FePtPdNi in Pmmm (-0.75% biaxial strain in the (010) plane) was studied in LAK, where its net spin moment equals 1.27 μB per atom.
LuAuAl in F-43m was studied in r2SCAN, where its volume equals 22.6 Å³/atom.
Within PBEsol, ordered Ge₀.₂₅Si₀.₇₅O₂ in Immm (under biaxial strain of -0.75% in the (001) plane) (remark: without LO-TO splitting) is found to have a highest optical phonon frequency at Γ of 918 cm^-1.
Rh2O3 in R-3c (+0.8% biaxial strain in the (0001) plane) was studied in PBE, where its calculated direct band gap equals 0.782 eV. Experiment gives unstrained Rh2O3 (III, Pbca) a band gap of 1.2 eV.
Within PBE0, MgNaAs in P4/nmm is found to have a calculated direct band gap of 2.438 eV.
Ti₃NbSi₂Ge₂ in Pmm2 (under biaxial strain of +0.8% in the (001) plane) was studied in r2SCAN, where its volume equals 15.9 Å³/atom.
Within MACE-MPA-0 (machine-learned potential), BaPbOS in R3m (-1% uniaxial strain along [0001]) is found to have an E(ε) − E(0) of 0.344 meV/atom and a uniaxial stress σ (positive in tension) of -0.443 GPa.
Within PBE+D3(BJ), InGa3Se3S in P3m1 (-1% biaxial strain in the (0001) plane) is found to have a unit-cell parameter a of 3.750 Å, a c-axis length of 16.09 Å, a density ρ of 5.025 g/cm3, an average distance from each atom to its closest neighbor of 2.480 Å, a shortest center-to-vertex distance in the In coordination polyhedron of 2.603 Å and a largest In–ligand distance in the first coordination shell of 2.615 Å.
Within PBEsol, ScAuO₃ in C2/c is found to have a volume of 12.7 Å³/atom.
Within PET-MAD-S 1.6 (machine-learned potential), CaSbI in Fmmm is found to have a lowest ω_opt(Γ) (< 0 if imaginary) of 50.00 cm^-1.
Ni₇CoSiGe₇ in Cm (+2.25% biaxial strain parallel to (100), zero out-of-plane strain) was studied in r²SCAN+rVV10 (remark: doubtful: the average over energy may be far from the value at the Fermi level itself, and can even change the other way), where its electronic DOS in a window of about ±0.4 eV centered on the Fermi energy equals 0.326 states/eV per atom.
Within r2SCAN, a nanosheet of Sn₃ZrS₈ (+2.4% equibiaxial in-plane strain) is found to have an average distance from each atom to its closest neighbor of 2.589 Å, a thickness excluding van der Waals radii of 2.893 Å, a shortest center-to-vertex distance in the Zr coordination polyhedron of 2.585 Å and a largest Zr–ligand distance in the first coordination shell of 2.643 Å.
ordered Hf₀.₅Ti₀.₅O₂ in P-42₁m was studied in PBE, where its directional harmonic mean hole mass ⟨1/mh*⟩⁻¹ equals 2.492 m0.
Within SCAN, A15 Nb3Ge in Pm-3n is found to have a calculated electronic band gap of 0.00 eV. Experimentally, it has a band gap of 0 eV (A15, a metal, no gap).
Within HSE06+D3(BJ)-ATM, GaCuSSe in Cc (under biaxial strain of +1.5% in the (001) plane) is found to have a calculated direct band gap of 1.467 eV. In the lab, unstrained GaCuSSe (I-42d) shows a band gap of 2.08 eV (experimental value quoted from Samanta).
Within PBE, SnZnSi₂O₇ in C2 (remark: doubtful) is found to have a directional harmonic mean hole mass ⟨1/mh*⟩⁻¹ of 2.268 m0.